At the DFT (LDA) level, zinc-blende HgSe (F-43m) shows an isotropic modulus of rigidity of 15.0 GPa, an E_iso of 41.4 GPa, an effective isotropic Poisson ratio of 0.381, an elastic stiffness c11 of 68.1 GPa, an elastic stiffness c12 of 52.6 GPa and an elastic stiffness c13 of 52.6 GPa. In the lab, it shows a shear modulus of 14.8 GPa (isotropic average of measured elastic constants), a Poisson's ratio of 0.361 (isotropic average of measured elastic constants), a C11 of 62.2 GPa (ultrasonic wave velocities) and a C12 of 51.05 GPa (0 K, 10 MHz ultrasonic pulse-echo). According to optB88-vdW, CoF2 (P42/mnm) has an isotropic modulus of rigidity of 31.9 GPa, an E_iso of 87.3 GPa, an effective isotropic Poisson ratio of 0.369, an elastic stiffness c11 of 123 GPa, an elastic stiffness c12 of 106 GPa and an elastic stiffness c13 of 89.7 GPa. Experiment gives CoF2 (P42/mnm) a shear modulus of 39.2 GPa (single crystal, Voigt-Reuss-Hill average of measured single-crystal constants) and a Poisson's ratio of 0.347 (rutile, 298 K, Hill average from single-crystal elastic constants, ultrasonic pulse). At the r²SCAN+D3 level, hexagonal ReB2 (P63/mmc) shows an isotropic modulus of rigidity of 298 GPa, an E_iso of 701 GPa, an effective isotropic Poisson ratio of 0.177, an elastic stiffness c11 of 687 GPa, an elastic stiffness c12 of 163 GPa and an elastic stiffness c13 of 127 GPa. As measured, it has a shear modulus of 273 GPa (hexagonal ReB2 type, 295 K, resonant ultrasound spectroscopy), a Young's modulus of 712 GPa (polycrystal, nanoindentation), a Poisson's ratio of 0.21 (hexagonal ReB2 type, 295 K, resonant ultrasound spectroscopy), a C11 of 674 GPa (hexagonal ReB2 type, 295 K, resonant ultrasound spectroscopy), a C12 of 192 GPa (hexagonal ReB2 type, 295 K, resonant ultrasound spectroscopy) and a C13 of 185 GPa (295 K, resonant ultrasound spectroscopy). According to DFT-r2SCAN, rutile magnesium difluoride (P42/mnm) has an isotropic modulus of rigidity of 55.1 GPa, an E_iso of 141 GPa, an effective isotropic Poisson ratio of 0.277, an elastic stiffness c11 of 144 GPa, an elastic stiffness c12 of 95.2 GPa and an elastic stiffness c13 of 65.2 GPa. Experiment gives it a shear modulus of 53.9 GPa, a Young's modulus of 110 GPa, a Poisson's ratio of 0.269, a C11 of 140.8 GPa (single crystal, 300 K), a C12 of 88 GPa (single crystal) and a C13 of 62 GPa (single crystal). At the vdW-DF2 level, β-dimagnesium silicide shows an isotropic modulus of rigidity of 43.2 GPa, an E_iso of 100 GPa, an effective isotropic Poisson ratio of 0.162, an elastic stiffness c11 of 109 GPa, an elastic stiffness c12 of 19.7 GPa and an elastic stiffness c13 of 19.7 GPa. Experiment gives Mg2Si (Fm-3m) a shear modulus of 47.6 GPa (single crystal, isotropic average of measured single-crystal elastic constants), a Young's modulus of 120 GPa (antifluorite), a Poisson's ratio of 0.18, a C11 of 121 GPa (300 K) and a C12 of 22 GPa. According to DFT-HSE06, rhombohedral BFO (R3c) has an isotropic modulus of rigidity of 35.8 GPa, an E_iso of 95.5 GPa, an effective isotropic Poisson ratio of 0.335, an elastic stiffness c11 of 217 GPa, an elastic stiffness c12 of 106 GPa and an elastic stiffness c13 of 31.9 GPa. Experiment gives BiFeO3 (R3c) a C11 of 215 GPa (by acoustic pump-probe spectroscopy, on a single crystal). According to optB88-vdW, wolframite indium orthotantalate has an isotropic modulus of rigidity of 70.0 GPa, an E_iso of 185 GPa, an effective isotropic Poisson ratio of 0.323, an elastic stiffness c11 of 247 GPa, an elastic stiffness c12 of 145 GPa and an elastic stiffness c13 of 143 GPa. At the r²SCANh level, Mg7Si4O14(OH)2 (C2) shows an isotropic modulus of rigidity of 98.6 GPa, an E_iso of 243 GPa and an effective isotropic Poisson ratio of 0.230. According to MS2, rock-salt rubidium iodide (Fm-3m) has an isotropic modulus of rigidity of 5.41 GPa, an E_iso of 13.9 GPa, an effective isotropic Poisson ratio of 0.286, an elastic stiffness c11 of 26.6 GPa, an elastic stiffness c12 of 3.0 GPa and an elastic stiffness c13 of 3.0 GPa. Experiment gives it a shear modulus of 4.99 GPa (rock salt, 295 K, Hill average of measured single-crystal constants, ultrasonic pulse), a Young's modulus of 13 GPa (polycrystal, 298 K), a Poisson's ratio of 0.304 (rock salt, 295 K, Hill average of measured single-crystal constants, ultrasonic pulse), a C11 of 25.5 GPa (single crystal, 300 K) and a C12 of 3.6 GPa (NaCl structure, single crystal, 4.2 K, adiabatic). According to vdW-DF2, chalcopyrite cadmium tin diarsenide has an isotropic modulus of rigidity of 18.7 GPa, an E_iso of 48.0 GPa, an effective isotropic Poisson ratio of 0.282, an elastic stiffness c11 of 53.1 GPa, an elastic stiffness c12 of 28.4 GPa and an elastic stiffness c13 of 28.8 GPa. Experimentally, it has a Young's modulus of 75 GPa. At the optB86b-vdW level, β-B2HfO5 shows an isotropic modulus of rigidity of 142 GPa, an E_iso of 353 GPa, an effective isotropic Poisson ratio of 0.246, an elastic stiffness c11 of 402 GPa, an elastic stiffness c12 of 143 GPa and an elastic stiffness c13 of 109 GPa. According to MS2, alpha-bismuth triselenide has an isotropic modulus of rigidity of 14.0 GPa, an E_iso of 34.4 GPa, an effective isotropic Poisson ratio of 0.229, an elastic stiffness c11 of 73.9 GPa, an elastic stiffness c12 of 20.8 GPa and an elastic stiffness c13 of 9.6 GPa. When Bi2Se3 (R-3m) is measured, the Young's modulus is 110.2 GPa (Se-deficient, Bi-rich, c-axis-oriented film on InP(111), nanoindentation). According to DFT-r2SCAN, ferric oxychloride (Pmmn) has an isotropic modulus of rigidity of 20.4 GPa, an E_iso of 50.5 GPa, an effective isotropic Poisson ratio of 0.236, an elastic stiffness c11 of 145 GPa, an elastic stiffness c12 of 52.1 GPa and an elastic stiffness c13 of 7.1 GPa. At the PBE+D3 level, half-Heusler BiErPd shows an isotropic modulus of rigidity of 42.0 GPa, an E_iso of 109 GPa, an effective isotropic Poisson ratio of 0.298, an elastic stiffness c11 of 142 GPa, an elastic stiffness c12 of 63.9 GPa and an elastic stiffness c13 of 63.9 GPa. When it is measured, the Young's modulus is 110 GPa (half-Heusler, polycrystal, PEM). According to r²SCAN0, diaspore (aluminum oxide hydroxide) (Pnma) has an isotropic modulus of rigidity of 127 GPa, an E_iso of 302 GPa, an effective isotropic Poisson ratio of 0.189, an elastic stiffness c11 of 361 GPa, an elastic stiffness c12 of 101 GPa and an elastic stiffness c13 of 73.6 GPa. Experiment gives AlO(OH) (Pnma) a shear modulus of 117.2 GPa (by Brillouin spectroscopy, on a single crystal). According to AM05, antifluorite Be2B (Fm-3m) has an isotropic modulus of rigidity of 113 GPa, an E_iso of 271 GPa, an effective isotropic Poisson ratio of 0.198, an elastic stiffness c11 of 266 GPa, an elastic stiffness c12 of 91.4 GPa and an elastic stiffness c13 of 91.4 GPa. Measurements on Be2B (Fm-3m) find a shear modulus of 130 GPa (ceramic, contains BeO and BeB2 impurities, some porosity). At the vdW-DF-cx level, orthorhombic cesium lead tribromide shows an isotropic modulus of rigidity of 6.65 GPa, an E_iso of 17.7 GPa, an effective isotropic Poisson ratio of 0.329, an elastic stiffness c11 of 29.4 GPa, an elastic stiffness c12 of 12.1 GPa and an elastic stiffness c13 of 16.8 GPa. Experimentally, CsPbBr3 (Pnma) has a Young's modulus of 15.8 GPa. According to revPBE+D3, CoP (Pnma) has an isotropic modulus of rigidity of 129 GPa, an E_iso of 326 GPa, an effective isotropic Poisson ratio of 0.261, an elastic stiffness c11 of 409 GPa, an elastic stiffness c12 of 163 GPa and an elastic stiffness c13 of 131 GPa. At the r²SCAN+rVV10 level, rock-salt rubidium bromide (Fm-3m) shows an isotropic modulus of rigidity of 7.47 GPa, an E_iso of 19.3 GPa, an effective isotropic Poisson ratio of 0.296, an elastic stiffness c11 of 40.4 GPa, an elastic stiffness c12 of 3.5 GPa and an elastic stiffness c13 of 3.5 GPa. When it is measured, the shear modulus is 6.46 GPa (rock salt, single crystal, 295 K, Hill average of single-crystal constants, ultrasonic pulse), the Young's modulus is 17 GPa (polycrystal, 298 K), the Poisson's ratio is 0.298 (NaCl structure, polycrystal, 298 K, Voigt-Reuss-Hill average of single-crystal constants, from single-crystal elastic constants), the C11 is 31.7 GPa (rock-salt, single crystal, 300 K) and the C12 is 4.8 GPa (single crystal). At the MS2 level, skutterudite cobalt triphosphide shows an isotropic modulus of rigidity of 132 GPa, an E_iso of 306 GPa, an effective isotropic Poisson ratio of 0.161, an elastic stiffness c11 of 338 GPa, an elastic stiffness c12 of 57.1 GPa and an elastic stiffness c13 of 57.1 GPa. According to r²SCAN+rVV10, calcite-type manganese(II) carbonate has an isotropic modulus of rigidity of 48.3 GPa, an E_iso of 127 GPa, an effective isotropic Poisson ratio of 0.316, an elastic stiffness c11 of 223 GPa, an elastic stiffness c12 of 96.0 GPa and an elastic stiffness c13 of 78.2 GPa. In experiments on MnCO3 (R-3c), the C11 is 224 GPa (Brillouin scattering), the C12 is 93 GPa (Brillouin scattering) and the C13 is 76 GPa (Brillouin scattering). According to B3LYP, pentatitanium trisilicide (P63/mcm) has an isotropic modulus of rigidity of 95.7 GPa, an E_iso of 235 GPa, an effective isotropic Poisson ratio of 0.227, an elastic stiffness c11 of 284 GPa, an elastic stiffness c12 of 118 GPa and an elastic stiffness c13 of 53.3 GPa. As measured, Ti5Si3 (P63/mcm) has a shear modulus of 96 GPa (single crystal, Hill average of elastic constants measured by resonance), a Young's modulus of 235 GPa (polycrystal, nanoindentation at 50 mN), a Poisson's ratio of 0.22 (hexagonal D88 (Mn5Si3 type), single crystal, derived from measured single-crystal elastic constants), a C11 of 285 GPa (hexagonal Ti5Si3, 298 K), a C12 of 106 GPa (single crystal, rectangular parallelepiped resonance) and a C13 of 53.4 GPa (single crystal, rectangular parallelepiped resonance). According to r²SCAN+rVV10, YGG (YGG) has an isotropic modulus of rigidity of 90.7 GPa, an E_iso of 233 GPa, an effective isotropic Poisson ratio of 0.285, an elastic stiffness c11 of 294 GPa, an elastic stiffness c12 of 123 GPa and an elastic stiffness c13 of 123 GPa. When Y3Ga5O12 (Ia-3d) is measured, the shear modulus is 92 GPa (garnet, single crystal, average from measured elastic constants, Brillouin scattering), the Young's modulus is 235 GPa (garnet, single crystal, average from measured elastic constants, Brillouin scattering), the Poisson's ratio is 0.28 (garnet, single crystal, average from measured elastic constants, Brillouin scattering), the C11 is 287 GPa (single crystal) and the C12 is 117.3 GPa (garnet, single crystal, 300 K). According to SCAN, NaTl-type InLi has an isotropic modulus of rigidity of 22.6 GPa, an E_iso of 56.3 GPa, an effective isotropic Poisson ratio of 0.248, an elastic stiffness c11 of 49.8 GPa, an elastic stiffness c12 of 30.9 GPa and an elastic stiffness c13 of 30.9 GPa. Experimentally, it has a C11 of 55.89 GPa (single crystal, 293 K, ultrasonic) and a C12 of 41.69 GPa (single crystal, 293 K, ultrasonic). At the HSE06+D3 level, hexagonal holmium manganite (P63cm) shows an isotropic modulus of rigidity of 83.4 GPa, an E_iso of 217 GPa, an effective isotropic Poisson ratio of 0.301, an elastic stiffness c11 of 249 GPa, an elastic stiffness c12 of 125 GPa and an elastic stiffness c13 of 140 GPa. At the DFT-PBE level, scandium trifluoride (Pm-3m) shows an isotropic modulus of rigidity of 41.0 GPa, an E_iso of 107 GPa, an effective isotropic Poisson ratio of 0.301, an elastic stiffness c11 of 232 GPa, an elastic stiffness c12 of 18.2 GPa and an elastic stiffness c13 of 18.2 GPa. According to vdW-DF-cx, rock-salt ZrN (Fm-3m) has an isotropic modulus of rigidity of 157 GPa, an E_iso of 395 GPa, an effective isotropic Poisson ratio of 0.254, an elastic stiffness c11 of 583 GPa, an elastic stiffness c12 of 110 GPa and an elastic stiffness c13 of 110 GPa. When it is measured, the shear modulus is 159 GPa (NaCl type), the Young's modulus is 510 GPa (fcc), the Poisson's ratio is 0.25, the C11 is 471 GPa (295 K, neutron scattering) and the C12 is 88 GPa (rock salt). At the RPBE level, AlZr3 (Pm-3m) shows an isotropic modulus of rigidity of 53.7 GPa, an E_iso of 136 GPa, an effective isotropic Poisson ratio of 0.262, an elastic stiffness c11 of 142 GPa, an elastic stiffness c12 of 71.6 GPa and an elastic stiffness c13 of 71.6 GPa. In the lab, it shows a Young's modulus of 135 GPa (L1_2). According to rVV10, orthorhombic samarium orthoaluminate has an isotropic modulus of rigidity of 110 GPa, an E_iso of 274 GPa, an effective isotropic Poisson ratio of 0.247, an elastic stiffness c11 of 276 GPa, an elastic stiffness c12 of 104 GPa and an elastic stiffness c13 of 104 GPa. In the lab, SmAlO3 (Pnma) shows a shear modulus of 123 GPa (perovskite, isotropic aggregate). According to PBE0, infinite-layer LaNiO2 has an isotropic modulus of rigidity of 68.9 GPa, an E_iso of 180 GPa, an effective isotropic Poisson ratio of 0.308, an elastic stiffness c11 of 323 GPa, an elastic stiffness c12 of 141 GPa and an elastic stiffness c13 of 58.5 GPa. According to MS2, calcite-type ferrous carbonate has an isotropic modulus of rigidity of 114 GPa, an E_iso of 278 GPa, an effective isotropic Poisson ratio of 0.221, an elastic stiffness c11 of 400 GPa, an elastic stiffness c12 of 94.0 GPa and an elastic stiffness c13 of 96.4 GPa. Experimentally, it has a shear modulus of 51 GPa (siderite), a Poisson's ratio of 0.32 (siderite, isotropic polycrystalline average), a C11 of 229 GPa (by Brillouin spectroscopy), a C12 of 112 GPa (by Brillouin spectroscopy) and a C13 of 75 GPa (by Brillouin spectroscopy). Experimentally, FeCO3 (siderite, R-3c) has a Young's modulus of 125 GPa (film, 298 K, average, polycrystalline corrosion scale grown on carbon steel, Vickers micro-indentation). At the revTPSS level, zircon-type terbium orthovanadate shows an isotropic modulus of rigidity of 48.7 GPa, an E_iso of 130 GPa, an effective isotropic Poisson ratio of 0.337, an elastic stiffness c11 of 240 GPa, an elastic stiffness c12 of 46.0 GPa and an elastic stiffness c13 of 83.3 GPa. Experimentally, it has a C11 of 240 GPa and a C12 of 55 GPa.